DFT results

With MS0, we obtain for hexagonal ordered CaCuSi0.5Ge0.5 in No. 187 a mean density of states in a window of roughly ±0.2 eV centred on E_F of 0.691 states/eV per atom.

Calculations on cubic intermetallic ScMnNiPt in No. 216 with hybrid DFT (HSE06) yield a mean density of states in a window of roughly ±0.2 eV centred on E_F of 0.427 states/eV per atom, a spin polarization ratio near the Fermi energy of 0.66 %, a C11 of 85.02 GPa, a C12 of 144.8 GPa, a C44 of 73.27 GPa and a maximum atom-resolved spin moment of 4.439 μ_B.

Calculations on monoclinic Li2CdSnTeSe3 in No. 8 with MACE-MPA-0 (machine-learned potential) yield a V/N of 28.6 Å3/atom.

Experimentally, AgGa0.5In0.5Te2 (alloy, I-42d) has a band gap of 1.16 eV (film, 295 K, optical absorption edge). With evGW@r2SCAN, we obtain for Ag2InGaTe4 in I-4 (at 2 GPa) a computed energy band gap of 1.29 eV.

With r2SCAN+SOC, we obtain for hexagonal intermetallic Ti4CuAl5 in No. 187 a mean density of states in a window of roughly ±0.2 eV centred on E_F of 0.862 states/eV per atom.

With DFT (r2SCAN), we obtain for hexagonal yttrium copper arsenide YCuAs in No. 187 a resistivity ρ at 300 K of 42.8 micro-ohm cm.

In experiments on LaNi2Ge2 (I4/mmm), a = 4.186, c = 9.904 Å (ThCr2Si2-type body-centred tetragonal, 300 K, powder XRD). With DFT (r2SCAN), we obtain for tetragonal lanthanum nickel germanide LaNi2Ge2 in No. 139 a calculated density of 7.694 g/cm3, an avg. NN distance r_NN of 2.548 Å, a unit cell dimension a of 4.185 Å, a length of lattice vector c of 9.894 Å and an average distance from the Ni site to its 4 nearest neighbors of 2.375 Å.

Calculations on CsCl-type iron monosilicide (+2% biaxial strain in the (001) plane) with DFT (LDA) yield a mean density of states in a window of roughly ±0.2 eV centred on E_F of 0.393 states/eV per atom, a ΔE vs. the undeformed cell of 13.70 meV atom⁻¹ and an average of the two in-plane principal stresses (tension taken as positive) of 10.54 GPa.

With DFT (PBEsol), we obtain for tetragonal rubidium magnesium phosphide RbMgP in No. 129 an elastic Debye temperature θ_D of 284.7 K.

With DFT (PBEsol), we obtain for monoclinic strontium scandium indium oxide Sr2ScIn3O8 in No. 8 a V/N of 13.1 Å3/atom.

Calculations on triclinic Sb2SnSe5 in No. 1 with r2SCAN+D3(BJ) (remark: doubtful) yield a directionally averaged hole effective mass (harmonic mean) of 1.095 m_0.

Calculations on rhombohedral magnesium indium oxide Mg2In2O5 in No. 160 with DFT (PBEsol) yield a lowest Γ-point phonon frequency excluding acoustic modes (imaginary reported as negative) of 62.87 cm-1, a ⟨ε_∞⟩ of 4.102, a direction-averaged n(0) of 2.025 and a birefringence (n_e − n_o) of -0.059.